First-principles data

Ti2VCN2 (C2/m), -1.5% biaxial strain in the (100) plane
functional: DFT (PBEsol)
lattice constant a: 5.170 Å
lattice constant b: 8.735 Å
lattice constant c: 5.061 Å
density: 5.737 g/cm³
mean distance to the nearest neighbour: 2.048 Å
shortest distance from Ti to its first shell of neighbours: 2.069 Å

Ba2Sn (Pnma), +1.5% uniaxial strain along [001]
functional: DFT (PBE)
lattice constant a: 8.776 Å
lattice constant b: 5.666 Å
lattice constant c: 10.88 Å
density: 4.831 g/cm³
mean distance to the nearest neighbour: 3.576 Å
shortest distance from Ba to its first shell of neighbours: 3.537 Å

In3GaSe4 (P3m1)
functional: PBE+D3(BJ)
lattice constant a: 3.954 Å
lattice constant c: 16.55 Å
density: 5.409 g/cm³
mean distance to the nearest neighbour: 2.612 Å
shortest distance from In to its first shell of neighbours: 2.619 Å
longest distance from In to its first shell of neighbours: 2.779 Å

MnZnSe2 (C2/m), -2% biaxial strain in the (001) plane
functional: DFT (PBEsol)
lattice constant a: 6.428 Å
lattice constant b: 3.687 Å
lattice constant c: 6.153 Å
density: 6.337 g/cm³
mean distance to the nearest neighbour: 2.625 Å
shortest distance from Zn to its first shell of neighbours: 2.622 Å
observed: unstrained Zn0.5Mn0.5Se (alloy, wurtzite, P63mc): density 4.7869 g/cm³ (X-ray density, X-ray diffraction)

Co3Au3Sn2 (P-6m2), -1.5% biaxial strain in the (0001) plane
functional: DFT (PBEsol)
lattice constant a: 5.708 Å
lattice constant c: 4.359 Å
density: 13.57 g/cm³
mean distance to the nearest neighbour: 2.713 Å
shortest distance from Sn to its first shell of neighbours: 2.685 Å
longest distance from Sn to its first shell of neighbours: 2.855 Å

kirschsteinite (CaFeSiO4)
functional: PBE+U
lattice constant a: 11.30 Å
lattice constant b: 6.472 Å
lattice constant c: 4.924 Å

In6TeSSe4 (Cm), -2.4% biaxial strain in the (001) plane
functional: PBE+D3(BJ)
lattice constant a: 11.59 Å
lattice constant b: 4.054 Å
lattice constant c: 14.41 Å
density: 6.091 g/cm³
mean distance to the nearest neighbour: 2.672 Å
shortest distance from S to its first shell of neighbours: 2.576 Å

SnSi3CGe3 (Pm)
functional: r2SCAN meta-GGA
lattice constant a: 6.625 Å
lattice constant b: 3.780 Å
lattice constant c: 6.717 Å
density: 4.527 g/cm³
mean distance to the nearest neighbour: 2.207 Å
β of the conventional cell: 109.3 °

BaCu2SnSe4 (Ama2)
functional: DFT (PBE)
lattice constant a: 11.22 Å
lattice constant b: 11.43 Å
lattice constant c: 6.849 Å
density: 5.287 g/cm³
mean distance to the nearest neighbour: 2.592 Å
shortest distance from Se to its first shell of neighbours: 2.449 Å
observed: a = 11.101 Å (single crystal, 296 K, single-crystal X-ray diffraction, on the paper's own axes), density 5.555 g/cm³ (orthorhombic, X-ray density)

MgZnW2O8 (P2), -1% biaxial strain in the (001) plane
functional: DFT (PBE)
lattice constant a: 4.691 Å
lattice constant b: 5.723 Å
lattice constant c: 5.019 Å
density: 7.215 g/cm³
mean distance to the nearest neighbour: 1.891 Å
shortest distance from Mg to its first shell of neighbours: 2.078 Å

MoVS4 (P-6m2)
functional: PBE+D3(BJ)
lattice constant a: 3.146 Å
lattice constant c: 11.81 Å
density: 4.514 g/cm³
mean distance to the nearest neighbour: 2.372 Å
shortest distance from Mo to its first shell of neighbours: 2.397 Å
longest distance from Mo to its first shell of neighbours: 2.397 Å

WO2F2 (Pmc21)
functional: rev-vdW-DF2
lattice constant a: 6.522 Å
lattice constant b: 3.886 Å
lattice constant c: 7.703 Å
density: 4.318 g/cm³
mean distance to the nearest neighbour: 1.820 Å
shortest distance from W to its first shell of neighbours: 1.779 Å

Cs2HgCl4 (cesium tetrachloromercurate) (P21), -1.6% biaxial strain in the (010) plane
functional: DFT (PBEsol)
lattice constant a: 7.310 Å
lattice constant b: 7.464 Å
lattice constant c: 9.563 Å
density: 4.111 g/cm³
mean distance to the nearest neighbour: 2.744 Å
shortest distance from Cs to its first shell of neighbours: 3.374 Å

GaAl3N4 (Pm), -1% uniaxial strain along [100]
functional: DFT (PBE)
lattice constant a: 5.031 Å
lattice constant b: 3.156 Å
lattice constant c: 5.464 Å
density: 3.956 g/cm³
mean distance to the nearest neighbour: 1.905 Å
shortest distance from Al to its first shell of neighbours: 1.887 Å

MnCoGa2 (I4/mmm)
functional: DFT (PBEsol)
lattice constant a: 3.875 Å
lattice constant c: 6.605 Å
density: 8.480 g/cm³
mean distance to the nearest neighbour: 2.546 Å
shortest distance from Co to its first shell of neighbours: 2.546 Å
longest distance from Co to its first shell of neighbours: 2.740 Å

wurtzite copper iodide, +3% uniaxial strain along [0001]
functional: DFT (PBE)
lattice constant a: 4.256 Å
lattice constant c: 7.270 Å
density: 5.546 g/cm³
mean distance to the nearest neighbour: 2.644 Å
shortest distance from I to its first shell of neighbours: 2.644 Å
mean transverse strain: -0.747 %
observed: unstrained CuI (marshite, F-43m): density 5.63 g/cm³; unstrained CuI (β (wurtzite), P63mc): a = 4.31 Å (high-temperature phase, stable 402-440 C, high-temperature X-ray diffraction)

B27 iron monoboride, no spin
functional: DFT (PBE)
lattice constant a: 5.195 Å
lattice constant b: 3.097 Å
lattice constant c: 3.897 Å
density: 7.061 g/cm³
mean distance to the nearest neighbour: 1.965 Å
observed: FeB (Pnma): a = 5.505 Å (powder XRD, on the paper's own axes), density 6.75 g/cm³

KLaMn2O6 (P4/mmm), spins alternating (001) planes
functional: DFT (PBEsol)
lattice constant a: 3.789 Å
lattice constant c: 7.546 Å
density: 5.883 g/cm³
mean distance to the nearest neighbour: 2.026 Å

KMgVF6 (Imma)
functional: PBE+U
lattice constant a: 7.252 Å
lattice constant b: 7.510 Å
lattice constant c: 10.45 Å

zinc-blende gallium nitride (F-43m)
functional: DFT (PBE)
lattice constant a: 4.550 Å
density: 5.905 g/cm³
mean distance to the nearest neighbour: 1.970 Å
observed: a = 4.52 Å (cubic, 300 K), density 6.095 g/cm³ (zincblende)

SnCdSSe (Pm), +3% biaxial strain in the (001) plane
functional: rev-vdW-DF2
lattice constant a: 4.262 Å
lattice constant b: 4.236 Å
lattice constant c: 11.21 Å
density: 5.616 g/cm³
mean distance to the nearest neighbour: 2.683 Å
shortest distance from S to its first shell of neighbours: 2.630 Å

L10 NiFe
functional: DFT (PBE)
lattice constant a: 2.513 Å
lattice constant c: 3.583 Å
density: 8.409 g/cm³
mean distance to the nearest neighbour: 2.513 Å
observed: a = 2.533, c = 3.582 Å (tetrataenite, tetraauricupride type, primitive tetragonal cell, Z=1); NiFe (tetrataenite, P4/mmm): density 8.28 g/cm³

HfZrS2Se2 (P-3m1), +2% uniaxial strain along [1-100]
functional: PBE+D3(BJ)
lattice constant a: 3.727 Å
lattice constant c: 11.75 Å
density: 5.849 g/cm³
mean distance to the nearest neighbour: 2.613 Å
shortest distance from Se to its first shell of neighbours: 2.659 Å
longest distance from Se to its first shell of neighbours: 2.674 Å

Pb2SnHgTe4 (P4mm)
functional: DFT (PBEsol)
lattice constant a: 4.456 Å
lattice constant c: 12.59 Å
density: 8.263 g/cm³
mean distance to the nearest neighbour: 3.096 Å